Formula & Symmetry & lab value & Theory & Remark & Formation energy [eV atom⁻¹] \\
\hline
Mo2N & R-3m & Mo2N (I41/amd): formation enthalpy -81.89 kJ/mol (powder, 298 K, combustion calorimetry) & DFT-PBEsol & - & -0.38 \\
Ca2AlVO6 & Fm-3m & - & DFT (LDA) & doubtful: it includes the strain energy of another functional's geometry & -3.20 \\